Computed values

Task: estimate the Tersoff (force field) result for Ge1 Si1 (P-3m1) (-2.4% isotropic strain within the (0001) plane).
Answer: strain energy per atom 15.90 meV per atom and average in-plane normal stress (+ tensile, − compressive) -5.136 GPa

Q: What does PBE give for Br2 Cs3 I3 Rb2 (I4/mmm) (+2.4% axial strain in the [001] direction)?
A: The average volume per atom is 51.2 Å³/atom.

Q: What does PBEsol give for Ni1 Pt1 Si2 Ti2 (Pmn2_1) (-1.5% isotropic strain within the (010) plane)?
A: The average volume per atom is 13.5 Å³/atom.

Task: estimate the PBE result for HgSbSe2 (R-3m).
Answer: calculated energy gap 0.00 eV

Task: estimate the PBEsol result for monoclinic CoSb2 (P21/c) (-2.4% uniaxial strain along [100]).
Answer: longest center-to-vertex distance in the Co coordination polyhedron 2.575 Å and mean lateral strain ε_lat 0.727 %

Task: estimate the PBE result for As1 Cu1 Mg2 P1 (P3m1).
Answer: density of states within about 0.2 eV of the Fermi energy 0.342 states/eV per atom

Task: estimate the PBE result for Ge1 Sn1 (P6_3mc).
Answer: total-energy difference E − E_I-4m2 -123.1 meV per atom

Measurements on PbS (Fm-3m) find a volume of 25.86 Å³/atom (120 K, diffraction).
Task: estimate the LDA result for galena (PbS) (Fm-3m).
Answer: average volume per atom 24.9 Å³/atom

Q: What does PBEsol give for Ca1 Mo1 O6 Sr2 (Fm-3m) (pressurized to 6 GPa) (remark: doubtful)?
A: The hole effective mass (harmonic mean over directions) is 1.478 m0.

Q: What does PBE+D3(BJ) give for Mo2 S1 Se3 (P3m1) (+1.2% axial strain in the [0001] direction)?
A: The a is 3.240 Å, the c-axis lattice parameter is 25.39 Å, the density is 6.630 g/cm3, the mean NN distance is 2.486 Å, the shortest Se–neighbor distance in the first coordination shell is 2.519 Å and the longest center-to-vertex distance in the Se coordination polyhedron is 2.529 Å.

Q: What does PBE give for Ga1 P4 Sc3 (Cm) (remark: doubtful)?
A: The conduction-band effective mass is 0.84 m0.

When Hf3 N4 (cubic Th3P4 type, I-43d) is measured, the band gap is 1.8 eV (nearly direct; spectroscopy combined with theory, soft X-ray spectroscopy).
Q: What does PBE give for Hf3 N4 (I-43d)?
A: The calculated lowest direct bandgap is 1.968 eV.

Task: estimate the PBEsol result for Mo3 Ru12 W1 (Pmm2) (-1% axial strain in the [001] direction) (remark: doubtful).
Answer: strain energy per atom 1.868 meV per atom

Task: estimate the RPBE result for Co1 Fe1 Pt1 (Imm2).
Answer: density of states within about 0.2 eV of the Fermi energy 1.060 states/eV per atom, average Fermi velocity 2.854 10⁵ m/s, spin polarisation of the electronic states near the Fermi level -68.27 % and maximum local spin moment 2.791 Bohr magnetons

Task: estimate the PBEsol result for Ag1 As4 Cu3 S4 (Pm) (-2% isotropic strain within the (001) plane).
Answer: density of states within about 0.4 eV of the Fermi energy 0.100 states/eV per atom, strain energy per atom 6.354 meV per atom and average in-plane normal stress (+ tensile, − compressive) -2.526 GPa

Task: estimate the PBEsol result for Mg1 O2 Zn1 (P3m1) (ε_biax = +1.5% in the (0001) plane, all other strains zero).
Answer: lowest zone-centre optic mode frequency (negative when imaginary) 133.1 1/cm and average ε∞ 3.862

Task: estimate the AM05 result for As2 Ga3 P1 (P3m1) (remark: doubtful: it includes the strain energy of another functional's geometry).
Answer: E_form -0.35 eV atom⁻¹

Task: estimate the r2SCAN result for Al3 As5 Ga2 (R3m).
Answer: E_form -0.56 eV atom⁻¹

Task: estimate the PBE+D3(BJ) result for Ga2 Se1 Te1 (P-3m1) (-0.75% axial strain in the [1-100] direction).
Answer: lowest zone-centre optic mode frequency (negative when imaginary) 19.39 1/cm

Q: What does PET-OMat-S+D3(BJ) (machine-learned potential) give for C2 Si1 Zr1 (P6_3mc)?
A: The average volume per atom is 13.2 Å³/atom.

Q: What does PBE give for As2 Co1 Ni1 O6 (P4mm)?
A: The calculated energy gap is 0.00 eV.

Task: estimate the PBEsol result for perovskite CsCdF3 (-0.8% isotropic strain within the (001) plane).
Answer: conduction-band effective mass 0.40 m0

As measured, unstrained TiCu (P4/nmm) has a volume of 14.22 Å³/atom (diffraction).
Q: What does PET-OMAD-S (machine-learned potential) give for gamma-TiCu (P4/nmm) (+0.75% isotropic strain within the (001) plane)?
A: The average volume per atom is 13.9 Å³/atom.

Q: What does r2SCAN give for TiNiAl2 (I4/mmm) (remark: doubtful)?
A: The average volume per atom is 13.9 Å³/atom.

Q: What does revTPSS give for As1 Bi3 Mn4 (P-6m2) (at the lattice parameters of Mn4Sb3As)?
A: The calculated energy gap is 0.00 eV.

Q: What does PBEsol give for Ag1 Pd2 (Cmcm) (pressurized to 8 GPa)?
A: The a is 3.913 Å, the cell parameter along the b axis is 11.67 Å, the c-axis lattice parameter is 3.825 Å, the density is 12.20 g/cm3, the mean NN distance is 2.719 Å and the mean distance between the silver site and the 12 closest atoms is 2.742 Å.

Q: What does PBE give for Al1 In2 N3 (Cmc2_1) (pressurized to 10 GPa)?
A: The average volume per atom is 13.2 Å³/atom.

Q: What does PBEsol give for Cd2 Rh1 (P4/mmm) (+1.6% isotropic strain within the (001) plane) (remark: without LO-TO splitting)?
A: The highest phonon wavenumber at q = 0 (without LO–TO splitting) is 219 1/cm.

Task: estimate the r2SCAN result for Au2 Ni3 Sn2 (Cm).
Answer: density of states within about 0.2 eV of the Fermi energy 0.618 states/eV per atom

Q: What does PBEsol give for C1 Li1 (Immm) (+1% isotropic strain within the (010) plane)?
A: The longest center-to-vertex distance in the C coordination polyhedron is 1.259 Å and the strain along the (010) plane normal is -0.138 %.

Q: What does PBEsol give for Ge2 Ta1 Zr1 (Pmm2) (pressurized to 2.5 GPa)?
A: The longest center-to-vertex distance in the Zr coordination polyhedron is 3.073 Å and the ΔV/V is -1.644 %.

Q: What does PBEsol give for Al1 In1 N2 (P3m1)?
A: The hole effective mass (harmonic mean over directions) is 0.407 m0.